Calculated properties

BEEF-vdW gives Na2ScO2F (P-3m1, no. 164) a calculated direct gap E_g^dir of 4.67 eV. Measurements on Sr2CaTeO6 (monoclinic double perovskite, P21/c) find a band gap of 3.75 eV (ceramic, UV-vis diffuse reflectance). PBEsol gives Sr2CaTeO6 (R-3, no. 148) a calculated bandgap of 3.52 eV. r2SCAN predicts that ScMnAs (P-62m) has a magnetic moment of 0.98 μ_B/atom. r2SCAN gives RbZn2(SeO3)2(OH) (P-1, no. 2) a calculated direct gap E_g^dir of 4.85 eV. r2SCAN predicts that K3AlS3 (C2/m, no. 12) has a magnetic moment of 0.00 μ_B/atom. r2SCAN+D4 predicts that AsOCl (P4/nmm, no. 129) has a magnetic moment of 0.00 μ_B/atom. r2SCAN gives GaSe with Be impurities at 10^17.45 cm⁻³, grown at 750 °C under conditions corresponding to 1 on a scale from anion-poor (0) to anion-rich (1) a log10 of the free hole concentration p in cm⁻³ of 16.70, an acceptor binding energy of 0.178 eV, a log₁₀ of the solubility C_sol in cm⁻³ of 17.78 and a dopant supersaturation of -0.117 eV. r2SCAN+rVV10 predicts that a (10-11)-oriented surface of RaAuBi (P-6m2, no. 187) has a surface energy of 0.64 J/m². PBE predicts that the (10-11) surface of CsTi2SeS3 (R-3m) has a surface energy of 0.25 J/m². r2SCAN gives Ca7Ag4Si4 (Imm2, no. 44) a crystal density of 3.72 g/cm3, an energy relative to the most stable decomposition products of 34 meV per atom, a cohesive energy E_c of 3.42 eV/atom and a DOS at the Fermi level of 0.41 per eV per atom. r2SCAN gives IrCu7 (Fm-3m, no. 225) an atomic volume of 11.9 Å3/atom. r2SCAN predicts that a (001)-oriented surface of Cs3W2Mo4As6 (I4/mmm, no. 139) has a surface energy of 0.29 J/m².